First-principles data

r²SCAN predicts that NiZrF6 (space group R-3) has a shear elastic modulus of 25.4 GPa and a modulus of elasticity of 48 GPa.

HSE06 gives Li3AsSe4 (space group Pmn2_1) a calculated smallest direct band-gap energy Eg,dir of 2.46 eV.

r²SCAN predicts that Li2B4O7 (space group C2) has a heat of formation of -2.53 eV per atom. When Li2B4O7 (I41cd) is measured, the formation enthalpy is -803.6 kcal/mol (polycrystal, 298 K, solution calorimetry).

HSE06 predicts that TlBiO2 (space group R-3m) has a calculated bandgap energy of 0.29 eV.

PBE predicts that Cr2TiO4F2 (space group P42/mnm) has a heat of formation of -2.48 eV per atom.

DD-r2SCANH with spin-orbit coupling gives SrTiN2 (space group P4/nmm) a calculated bandgap energy of 2.09 eV. In the lab, it shows a band gap of 1.63 eV (polycrystal, optical absorption edge).

PBE gives D019 Fe3Sn (space group P63/mmc) a mean atomic volume of 13.9 A^3/atom. Experimentally, it has a volume of 13.98 Å³/atom (diffraction).

PBE predicts that LaRh3CdS2 (space group R-3m) has a net spin moment of 0.00 Bohr magnetons per atom.

r²SCAN predicts that Ra2LaOsO6 (space group Pc) has a largest atom-resolved magnetic moment of 1.39 μB, a saturation magnetisation μ_0M_s of 0.00 T and an energy change from FM to the most stable non-FM ordering of -13 meV per magnetic atom.

r²SCAN gives CaCe2Os3Si3 (space group P4/nmm) a net spin moment of 0.00 Bohr magnetons per atom.

PBEsol predicts that NaY2CuGe2 (space group Pmc2_1) has a mean atomic volume of 20.2 A^3/atom.

r2SCAN+rVV10 predicts that Cd3U2Cl12 (space group P-3) has a ρ of 5.25 g/cm3, an energy above the lowest-energy combination of other phases of 102 meV/atom and an atomisation energy per atom of 3.63 eV per atom.

PBEsol+DMFT at 600 K, paramagnetic predicts that MnHAsO3 (space group P2_1) (double counting: following, kelvin: 600) has a DMFT band gap in the paramagnetic phase of 4.6 eV, a largest long-time local moment (z component, paramagnetic DMFT) of 4.8 μB and a largest instantaneous local magnetic moment along one axis from DMFT of 4.86 μB.

r2SCAN+rVV10 gives NiPtTaTe2 (space group Pnma) a heat of formation of -0.43 eV per atom.

r²SCAN gives Ag6O(AsO4)2 (space group I4/mmm) a ρ of 6.46 g/cm3, an energy above the lowest-energy combination of other phases of 89 meV/atom, an atomisation energy per atom of 3.48 eV per atom and a density of states at the Fermi level of 0.20 per eV per atom.

optB86b-vdW predicts that TlAgSe (space group Pnma) has a heat of formation of -0.23 eV per atom. As measured, it has a formation enthalpy of -74.3 kJ/mol (298 K, EMF).

DD-RSH-CAM predicts that KBePO4 (potassium beryllium phosphate) (space group Pna2_1) has a calculated bandgap energy of 10.12 eV.

r2SCAN+rVV10 gives K2PdS2 (space group Immm) a ρ of 3.49 g/cm3, an energy above the lowest-energy combination of other phases of -82 meV/atom and an atomisation energy per atom of 3.57 eV per atom.

r2SCAN+rVV10 gives MnSe2 (manganese diselenide) (space group Pnnm) a net spin moment of 0.00 Bohr magnetons per atom. Experiment gives MnSe2 (P-3m1) a saturation moment per atom of 1.3 μB (monolayer, film, approximate, MBE-grown on GaSe-seeded GaAs).

PBEsol predicts that Na3Cu7S7 (space group R3m) has a calculated bandgap energy of 0.00 eV.

r²SCAN predicts that Ba4CuO5 (space group Immm) has a heat of formation of -2.42 eV per atom.

r2SCAN+U+rVV10 gives Tl2V2HBr5 (space group Cm) a net spin moment of 0.00 Bohr magnetons per atom.

r2SCAN+rVV10 gives Ni2MnS3 (space group P-3m1) a heat of formation of -0.61 eV per atom.

r2SCAN+U gives K3NiO2(O2) (space group P-1) a heat of formation of -1.20 eV per atom.